[LDA] C10H8Br2I2N2Pd (P-1) (remark: doubtful: it includes the strain energy of another functional's geometry): E_form = -0.11 eV/atom
[PBEsol] LiSeO2F (P21/m): CBM effective mass = 2.94 mₑ
[r²SCAN+rVV10] intermetallic Ni3Fe (I4/mmm), using the Ni3Al cell parameters: Fermi-surface average of v_F = 2.811 10⁵ m/s, electron spin polarization in an energy window around E_F = -68.50 %, maximum local spin moment = 3.136 Bohr magnetons [measured: unstrained Ni3Fe (Pm-3m): ordered moment 2.97 μB (for Fe, neutron diffraction)]
[r²SCAN0] Cu2ZnSnSSe3 (P1): computed minimum direct band gap = 1.790 eV [measured: Cu2ZnSn(S0.25Se0.75)4 (alloy, kesterite, I-4): optical gap 1.1 eV (film, solar cell absorber, S/(S+Se) ratio by EDS, external quantum efficiency)]
[rigid-ion Morse (force field)] Al4SiO8 (C2/m): incompressibility = 203 GPa [measured: Al4SiO8 (mullite, Pbam): bulk modulus 167.5 GPa (single crystal, 298 K, derived from single-crystal elastic constants, resonant ultrasound spectroscopy)]
[HSEsol] yttrium chromium aluminum oxide (YCr2AlO6) (R3), R3 configuration, 62% heteroatomic pairs (remark: not the ground state): maximum local spin moment = 2.615 Bohr magnetons
[PBEsol] cubic K2TeBr6, -2% uniaxial deformation along [001]: m_h* (harmonic average over directions) = 1.234 mₑ, elastic strain energy = 0.520 meV per atom, tension-positive uniaxial stress = -0.239 GPa
[rVV10] C8H6O4 (P-1), under 4 GPa pressure (remark: without LO-TO splitting): ω_max(Γ) = 3218 cm⁻¹
[r²SCAN+D3(BJ)-ATM] ordered Hf0.25Ti0.75O2 (Immm): atomic volume = 10.9 A^3/atom
[HSE06] Ir3Ni3Cu (Cm): N(E) within ~0.2 eV of E_F = 0.801 states/eV per atom
[PBEsol] KNaTa2O6 (Amm2), at 2.5 GPa (remark: without LO-TO splitting): ω_max(Γ) = 893 cm⁻¹
[r²SCAN] Mg2La2Sb2As (I4/mmm): N(E) within ~0.2 eV of E_F = 0.372 states/eV per atom, G_Hill = 33.59 GPa, Young's modulus (Voigt–Reuss–Hill average) = 83.36 GPa, C11 = 117.0 GPa, C12 = 30.94 GPa, C13 = 19.74 GPa
[PET-OMat-S (machine-learned potential)] intermetallic WNb10 (C2/m) (remark: without LO-TO splitting): ω_max(Γ) = 210 cm⁻¹
[r²SCAN] intermetallic CrAu2 (Pnma) (remark: not the ground state; without LO-TO splitting): ω_max(Γ) = 202 cm⁻¹
[optB86b-vdW] intermetallic K2LiBi (Cmcm): atomic volume = 36.5 A^3/atom
[PBEsol] yttrium cobalt nickel silicide (Y2CoNi4Si3) (P-4m2), +2% [100] uniaxial strain, lateral dimensions fixed: N(E) within ~0.2 eV of E_F = 0.826 states/eV per atom, electron spin polarization in an energy window around E_F = -21.32 %, maximum local spin moment = 1.541 Bohr magnetons, elastic strain energy = 3.942 meV per atom, tension-positive uniaxial stress = 4.486 GPa
[r²SCAN] strontium magnesium palladium antimonide (Sr2MgPd4Sb3) (P-4m2), +1.2% (100) biaxial strain (remark: doubtful): elastic strain energy = 2.965 meV per atom
[r²SCAN] Zr4HfAlN6 (C2/m), -0.5% biaxial strain in the (001) plane: largest Zr–ligand distance in the first coordination shell = 2.477 Å, perpendicular strain ε_⊥ along the (001) normal = 0.321 %
[r²SCAN] intermetallic AgCu3Au3In (P-6m2), under 6 GPa pressure: a = 5.652 Å, cell parameter along the c axis = 4.424 Å, ρ = 13.62 g/cm3, average nearest-neighbor distance ⟨d_NN⟩ = 2.743 Å, shortest Au–X distance (X in the first shell) = 2.736 Å, largest Au–ligand distance in the first coordination shell = 2.903 Å
[evGW0@r²SCAN] Ga2ClBr5 (Pm) (remark: doubtful: differences from other cells or methods may come from unequal k-meshes, smearings or other settings): computed band gap = 6.75 eV
[PBEsol] intermetallic BaSrIrMg (R3m), -2.4% (0001) biaxial strain: atomic volume = 34.6 A^3/atom
[vdW-DF2] IrSi4O10 (P4/ncc): atomic volume = 14.1 A^3/atom
[rev-vdW-DF2] La2Te2S (R-3m), +3% (0001) biaxial strain: m_h* (harmonic average over directions) = 1.152 mₑ, elastic strain energy = 10.44 meV per atom, average in-plane normal stress (+ tensile, − compressive) = 1.551 GPa
[LDA] TaCo2 (Fd-3m) (remark: doubtful; without LO-TO splitting): ω_max(Γ) = 384 cm⁻¹
[r²SCAN] intermetallic Al5PtCo2 (I4/mmm): E_form = -0.52 eV/atom
[HSE06] Sr2Ti2SnO8 (C2/m): E_form = -2.86 eV/atom
[SevenNet-l3i5+D3(BJ) (machine-learned potential)] CBrN (Pmmn): atomic volume = 21.3 A^3/atom
[HSE06] ordered CuCl0.5I0.25Br0.25 (I-4): computed minimum direct band gap = 2.340 eV, m_h* (harmonic average over directions) = 0.823 mₑ
[AM05] Pb3STeSe (C2/m), (100)-plane biaxial strain: +2.4%, cell clamped out of plane (remark: doubtful): m_h* (harmonic average over directions) = 0.178 mₑ
[AM05] ordered Si0.5Sn0.5 (I-4): m_h* (harmonic average over directions) = 0.097 mₑ
[PBE0] barium copper sulfide (BaCu2S2) (I4/mmm), -0.75% uniaxial deformation along [110]: computed band gap = 1.61 eV [measured: unstrained BaCu2S2 (α, Pnma): band gap 2.3 eV]
[TASK] zirconium oxide (Zr3O) (R32): N(E) within ~0.4 eV of E_F = 0.471 states/eV per atom